Calculated properties

GdCuO2 (Ibam); PBE+U; magnetization M 0.00 Bohr magnetons per atom
CaMn₂Si₂O₈ (P1, triclinic); r²SCAN; magnetization M 0.61 Bohr magnetons per atom
NiCl₂, ultrathin sheet, biaxial in-plane strain ε = -1.2%; PBE+U; magnetization M 0.67 Bohr magnetons per atom
MnFePd₂ (P4/mmm, tetragonal); r²SCAN (remark: not the ground state); magnetization M 2.06 Bohr magnetons per atom
SnReS₃Se (P3m1, trigonal), at 1 GPa; rVV10; magnetization M 0.14 Bohr magnetons per atom
RuIrCo (P3m1, trigonal); PBE; magnetization M 0.00 Bohr magnetons per atom
W₇Co (Im3̄m, cubic); LAK; magnetization M 0.30 Bohr magnetons per atom
SbVTe₄ (P6̄m2, hexagonal); LDA; magnetization M 0.12 Bohr magnetons per atom
La₂FeO₄ (I4/mmm, tetragonal); r²SCAN; magnetization M 0.51 Bohr magnetons per atom
Fe₆PtAu (P4/mmm, tetragonal), ε_[110] = +0.75%, uniaxial; PBEsol; magnetization M 2.02 Bohr magnetons per atom
CdMnTe₂ (P3̄m1, trigonal); PBEsol; magnetization M 1.18 Bohr magnetons per atom
hcp Co, at 6 GPa; r²SCAN; magnetization M 1.70 Bohr magnetons per atom [measured: Co (P63/mmc) at ambient pressure: saturation moment per atom = 1.72 μB (single crystal, Magnetization curves down to 2.4 K)]
MnPtNi₆ (Pmm2, orthorhombic); LDA; magnetization M 0.86 Bohr magnetons per atom
MgMnSe₂ (I4₁/amd, tetragonal); PBE; magnetization M 0.00 Bohr magnetons per atom
Eu2Fe17C3 (R-3m); PBE+U; magnetization M 0.96 Bohr magnetons per atom
CoSe (Cmcm), -1% biaxial strain in the (001) plane; PBE; magnetization M 0.00 Bohr magnetons per atom